Simulation summary

When orthorhombic ordered Ga₀.₅Al₀.₅Bi [Pmm2] ((001) plane strained biaxially by -3%) is calculated with PET-OMat-S (machine-learned potential), the volume is 32.7 A^3/atom. We ran r²SCAN+rVV10 on tetragonal Cu₂Ni₅Ti [I4/mmm] ((001) plane strained biaxially by -0.8%) and found that its volume is 11.0 A^3/atom. When tetragonal Ti₃Ta [I4/mmm] is calculated with TPSS, the volume is 17.2 A^3/atom. When tetragonal NaBSe₂ [I4̄2d] is calculated with PBEsol+D3(BJ), the volume is 18.6 A^3/atom. We ran HSE06 on orthorhombic V₅Ti [Cmmm] and found that its volume is 13.7 A^3/atom. When orthorhombic Al₂Mn₃B₂ [Cmmm] (FM) is calculated with PBEsol, the volume is 9.8 A^3/atom. When monoclinic Au₄Cu₅Ta [C2/m] is calculated with r2SCAN, the volume is 14.6 A^3/atom. When tetragonal Ag [I4/mmm] is calculated with r2SCAN, the volume is 17.4 A^3/atom. Measurements on Ag (Fm-3m) find a volume of 17.05 Å³/atom (293 K, diffraction).